DFT results

With r2SCAN0, we obtain for antifluorite Mg2Sn in Fm-3m (at 4 GPa) a computed smallest valence-to-conduction band gap at the same k-point of 3.452 eV. In experiments on Mg2Sn (Fm-3m) at ambient pressure, the smallest direct gap is 1.2 eV.

Calculations on CsCl-type CsAu in Pm-3m (uniaxially strained by +2.4% along [001], zero transverse strain) with HSE06@PBE yield a computed band-gap energy of 1.2 eV. Experimentally, unstrained CsAu (Pm-3m) has an optical gap of 2.6 eV (optical absorption).

With DFT-r2SCAN, we obtain for Ti6CN5 in P2/m (under uniaxial strain of -3% in the [010] direction) a V/N of 9 Å3/atom.

With r2SCAN+rVV10, we obtain for WTe3O12 in Pm (in the WMo3O12 lattice) (remark: doubtful) a mean density of states in a window of roughly ±0.4 eV centred on EF of 0.213 states/eV per atom.

With DFT-r2SCAN, we obtain for defect chalcopyrite HgAl2Te4 a V/N of 33 Å3/atom.

Calculations on ordered Mg0.375Zn0.625O in Pm (applied [001]–[010] shear of +0.75%) with PBEsol+D3 yield an E_strained − E_unstrained of 0.075 meV per atom and a stress in shear of 0.271 GPa.

With DFT (LDA), we obtain for Pt5SbSi in P4/mmm a mean density of states in a window of roughly ±0.2 eV centred on EF of 0.462 states/eV per atom.

With DFT-PBEsol, we obtain for YSn3 in Pm-3m (remark: doubtful) a mean density of states in a window of roughly ±0.2 eV centred on EF of 0.482 states/eV per atom and an average vF of 7.230 10⁵ m/s.

Calculations on open-framework Si (Si24) with DFT-PBEsol yield a volumetric mass density of 2.160 g/cm^3, an average distance from each atom to its closest neighbor of 2.340 Å, an a-axis lattice constant of 3.827 Å, a length of lattice vector b of 10.70 Å, a cell length c of 12.66 Å and a shortest Si nearest-neighbor distance of 2.336 Å. Measurements on it find a density of 2.163 g/cm³ (Si24) and a = 3.818, b = 10.692, c = 12.637 Å (powder X-ray diffraction, on the paper's own axes).

Calculations on cubic BaZrO3 with GW (G0W0@PBE) yield a computed band-gap energy of 4.5 eV. Measurements on it find a band gap of 5.0 eV (perovskite, powder, optical spectroscopy).

With TPSS, we obtain for Ti2NbHfSi4 in Pmm2 (in the Ti2NbVSi4 lattice) a mean density of states in a window of roughly ±0.2 eV centred on EF of 0.499 states/eV per atom.

With DFT-PBEsol, we obtain for SrMnSbF in P4/nmm ((001) plane strained biaxially by +1.5%) a highest spin magnetic moment among all atomic sites of 3.550 μB, an E_strained − E_unstrained of 1.957 meV per atom and a mean in-plane stress σ∥ (positive = tensile) of 1.060 GPa.

Calculations on Al3PAs2 in P3m1 with r2SCAN+rVV10 yield a compression modulus of 82 GPa.

Calculations on Zr2N in P42/mnm with DFT-PBE yield a mean density of states in a window of roughly ±0.2 eV centred on EF of 0.511 states/eV per atom.

With GFN1-xTB (tight binding), we obtain for C5Si7 in P3m1 (applied [1-100]–[0001] shear of +3.6%) a mean density of states in a window of roughly ±0.4 eV centred on EF of 0.149 states/eV per atom, an E_strained − E_unstrained of 3.863 meV per atom and a stress in shear of 2.728 GPa.

With r2SCAN+D3(BJ)-ATM, we obtain for YInAlGaO6 in R3 ((0001) plane strained biaxially by -0.5%) a computed smallest valence-to-conduction band gap at the same k-point of 3.709 eV.

Calculations on MgSnO3 in R3m with rev-vdW-DF2 yield an a-axis lattice constant of 3.268 Å, a cell length c of 22.64 Å, a volumetric mass density of 4.545 g/cm^3, an average distance from each atom to its closest neighbor of 2.032 Å, a shortest O–X distance (X in the first shell) of 1.887 Å and a maximum distance from O to its first-shell neighbors of 2.136 Å.

With r2SCAN+rVV10, we obtain for ordered Ta0.5Nb0.5C in P-6 a mean density of states in a window of roughly ±0.4 eV centred on EF of 0.530 states/eV per atom.

With r2SCAN+D3(BJ), we obtain for MgSn3O4 in Pmm2 a volumetric mass density of 5.394 g/cm^3, an average distance from each atom to its closest neighbor of 2.093 Å, an a-axis lattice constant of 3.777 Å, a length of lattice vector b of 7.600 Å, a cell length c of 4.767 Å and a ⟨d⟩ from the Mg site to its 4 NNs of 1.995 Å.

With PET-OMAD-S (machine-learned potential), we obtain for ordered Ga0.75Al0.25N in Pm ((001) plane strained biaxially by -1%) an E_strained − E_unstrained of 2.614 meV per atom and a mean in-plane stress σ∥ (positive = tensile) of -3.796 GPa.

With MACE-MPA-0 (machine-learned potential), we obtain for SrSnHfTiO6 in F-43m a formation energy of -2.9 eV/atom.

Calculations on Pb6SSe2Te3 in C2 with DFT-PBE yield a V/N of 32 Å3/atom.

With MACE-MPA-0 (machine-learned potential), we obtain for HfZn3 in I4/mmm a formation energy of -0.1 eV/atom.

With DFT-HSE06, we obtain for ordered In0.4Al0.6P0.4As0.6 in R3m ((11-20) plane strained biaxially by -1.5%) a computed smallest valence-to-conduction band gap at the same k-point of 1.785 eV.

Calculations on SrAl2ZrO6 in R32 with MACE-MPA-0 (machine-learned potential) yield a V/N of 11 Å3/atom.

Calculations on ordered Ta0.25Nb0.75N in C2/m with SCAN yield a mean density of states in a window of roughly ±0.2 eV centred on EF of 0.361 states/eV per atom.

With DFT (LDA), we obtain for anatase TiO2 in I41/amd a computed band-gap energy of 2.0 eV. In the lab, it shows a band gap of 3.2 eV (anatase).

With DFT (LDA), we obtain for ordered MnGa0.5Al0.5 in Pmmm (ferromagnetic configuration) a mean density of states in a window of roughly ±0.4 eV centred on EF of 0.635 states/eV per atom, a spin polarisation in the vicinity of the Fermi level of -34.28 % and a highest spin magnetic moment among all atomic sites of 2.282 μB.

With DFT-PBE, we obtain for HfWTe8 in P422 a mean density of states in a window of roughly ±0.2 eV centred on EF of 0.281 states/eV per atom.

Calculations on a sheet of ZrMo2O8 (+3.2% uniaxial strain in its plane, at right angles to a shortest lattice vector, other dimensions held) with MACE-MPA-0 (machine-learned potential) yield an E_strained − E_unstrained of 5.160 meV per atom and an in-plane uniaxial stress (+ tensile, − compressive) of 1.851 N/m.

With DFT-PBEsol, we obtain for an isolated sheet of CdSn5O6 (remark: doubtful) an electron affinity (EA) of 3.3 eV.

With PET-OMAD-S (machine-learned potential), we obtain for TiWMo2Si8 in I-4m2 a VRH shear modulus G of 138.2 GPa, a Hill Young's modulus EH of 331.8 GPa, a C11 of 383.2 GPa, a C12 of 51.22 GPa, a C13 of 98.92 GPa and a C33 of 404.5 GPa.